DFT results

With PBEsol, we obtain for rhombohedral RuRh (space group R-3m) a volume per atom of 13.4 A^3/atom. Calculations on a nitrogen atom occupying a boron lattice site in tetragonal Fe2B (space group I4/mcm) (substituted fraction x = 1/8) with PBEsol yield a density of electronic states g(E) within roughly 0.4 eV on either side of the Fermi level of 0.855 states/eV per atom, a spin polarisation in the vicinity of the Fermi level of -12.49 %, a cell spin magnetic moment of 27.59 μ_B and a maximum local spin moment of 1.796 μ_B. Calculations on a 2D form of 3R-GaSe (thickness 1 layer) with r2SCAN+rVV10 yield a calculated energy gap of 2.51 eV. As measured, GaSe (R3m) has a band gap of 3.0 eV (film, doped, 2 layers, 77 K, Scanning tunnelling spectroscopy). Calculations on InTe-I (1 0 1) (t_film = 8.3 Å) with PBE yield a VBM depth below vacuum of 4.47 eV. Calculations on L12 AgAu3 (space group Pm-3m) with WC yield a ΔEf of -0.05 eV/atom. With PBE+D3(BJ), we obtain for a sheet of TiIrBr6 (space group C2) (1 layer) a VBM depth below vacuum of 4.82 eV. With r2SCAN, we obtain for a copper atom occupying a manganese lattice site (next to 2 N) in tetragonal Mn6Ga2CN (space group P4/mmm) (16.7% Cu-doped) a density of electronic states g(E) within roughly 0.4 eV on either side of the Fermi level of 0.518 states/eV per atom, a spin polarisation in the vicinity of the Fermi level of -27.37 %, a cell spin magnetic moment of 14.2 μ_B and a maximum local spin moment of 3.074 μ_B. Calculations on tetragonal Zr2Si (1 0 1) (space group I4/mcm) (t_film = 8.2 Å) with PBE (remark: doubtful: it includes the strain energy of another functional's geometry) yield a surface energy γ of 1.98 J/m2. Calculations on a (110) surface slab of NbO (thickness ≈ 8 Å) with r2SCAN yield a work function of 3.25 eV. Calculations on tetragonal Mn2IrAu (space group P4/mmm) with PBE (remark: not the ground state; doubtful: it includes the strain energy of another functional's geometry) yield a ΔEf of -0.04 eV/atom. Calculations on rutile OsO2 (1 0 0) (t_film = 6.7 Å) with PBEsol yield an average nearest-neighbor distance of 1.936 Å, a height difference between the highest and lowest nuclei in the film of 6.465 Å and a smallest interatomic separation of 1.928 Å. Calculations on wurtzite AlAs (11-20) (t_film = 12.1 Å) with PET-OMat-S (machine-learned potential) yield a surface energy γ of 0.63 J/m2. Calculations on monoclinic InAl4P3As2 (space group Cm) with PBE yield an a of 6.960 Å, a unit-cell parameter b of 4.019 Å and a c lattice constant of 16.58 Å. With PBE+D3(BJ), we obtain for monoclinic BiSb3Se3Te3 (space group Cm) an a of 7.243 Å, a unit-cell parameter b of 4.181 Å and a c lattice constant of 19.44 Å. With PBE, we obtain for a chlorine atom occupying a tellurium lattice site (site 2 of 6) in a sheet of BiSb3Te6 (substituted fraction x = 1/12) (remark: doubtful) a cell spin magnetic moment of 0.295 μ_B and a maximum local spin moment of 0.019 μ_B. With PBEsol, we obtain for Fe4N (space group Pm-3m) an a of 3.700 Å. In experiments on it, a = 3.784 Å (γ').